Computed values

ordered Mg0.4Cd0.6Se0.6Te0.4 (No. 160), uniaxially strained by -3.6% along [0001], zero transverse strain; HSE06 hybrid DFT; mean nearest-neighbor separation 2.628 angstrom; minimum first-shell coordination distance d_min of Te 2.720 angstrom; first-shell Te bond distance (max.) 2.789 angstrom
CdBiS2Br (No. 12); r2SCAN+D4; atomic volume 24.9 Å^3/atom; vs experimental value: volume = 24.94 Å³/atom (293 K, diffraction)
Mg2ZnCdO4 (I-4); SCAN+rVV10; computed minimum direct energy gap 1.951 eV
BiSbAlS4Br (No. 8), -1.6% (001) biaxial strain; HSE06+D3(BJ); min. optical phonon freq. at Γ (imag. as negative) 58.57 cm⁻¹